Calculated properties

formula & space group & system & theory & calculated band-gap energy [eV] & experiment \\
\hline
Mg16TiSn7Ge8P32 & I-4 & - & DD-r2SCANH with spin-orbit coupling & 1.93 & - \\
Ag2HgSnSe2S2 & C2 & - & HSE06 & 0.75 & - \\
suredaite (PbSnS3) & - & - & an optimally tuned hybrid with spin-orbit coupling & 1.62 & band gap 1.05 eV (orthorhombic) \\
YS2 & P21/c & - & DD-RSH-CAM with spin-orbit coupling & 1.19 & - \\
MgNb2O6 & P42/mnm & - & HSE06 & 3.58 & MgNb2O6 (Pbcn): optical gap 4.2 eV (single crystal, 15 K, optical absorption edge) \\
Mg5Al7O16 & P2/m & - & r2SCAN & 0.00 & - \\
Lu4Hf3O12 & P-1 & - & HSE06 & 6.20 & - \\
Ca3Sn2O7 & Cmc21 & - & HSE06 & 4.49 & - \\
thortveitite (Sc2Si2O7) & C2/m & - & DD-RSH-CAM & 8.74 & - \\
Gd3MgRu2 & P4/mmm & - & r2SCAN & 0.00 & - \\
ThP2S6 & P42/m & - & HSE06 & 3.48 & - \\
B2 YZn & - & - & PBEsol & 0.00 & band gap 0 eV (a metal, no gap) \\
BaSi7P10 & P1 & - & HSE06 & 1.37 & - \\
CrTe16Se7O56 & Cm & - & HSE06+D3 & 3.27 & - \\
Ba5Sb2O2 & Pnma & - & HSE06 & 1.62 & - \\
Cu2BeGeS4 & I-4 & - & r2SCANh & 2.09 & - \\
SrTiTeO6 & P-31c & - & r2SCAN & 3.15 & - \\
ZrNbTc2 & Fm-3m & - & r2SCAN & 0.00 & - \\
BaLu2O4 & Pnma & - & HSE06 & 4.70 & - \\
Ba2YCoO5 & P21/c & - & HSE06 & 3.32 & - \\
SrPbO2 & C2/c & - & HSE06 & 2.24 & - \\
AgZnGaTe3 & Cm & - & QSGW & 1.44 & - \\
Ga2SiS & I-42d & - & an optimally tuned hybrid with spin-orbit coupling & 2.11 & - \\
CaTi3O7 & Pnma & start: r²SCAN & GW (G₀W₀@r2SCAN) & 5.76 & - \\
BaPdIn2Ge & I4mm & - & r2SCAN & 0.00 & - \\
wurtzstannite Cu2CdGeS4 & - & start: HSE06 & GW (G₀W₀@HSE06) & 1.59 & band gap 2.05 eV (orthorhombic wurtzite-like, quoted from earlier experiment) \\
Zn2SiSe4 & I-42m & - & HSE06 & 3.04 & - \\
Pb16Zn4Ti4Nb7SbO48 & Cm & - & G0W0 with spin-orbit coupling & 3.08 & - \\
Sr6Rh5O15 & R32 & - & r2SCAN & 0.30 & - \\
LiPbI3 & R-3 & - & HSE06 & 3.59 & - \\
Ba3Y4O9 & R32 & - & HSE06 & 4.82 & Ba3Y4O9 (R3): band gap 5.59 eV (powder, diffuse reflectance) \\
Mg2ZnN2 & I4/mmm & - & r2SCAN & 0.74 & - \\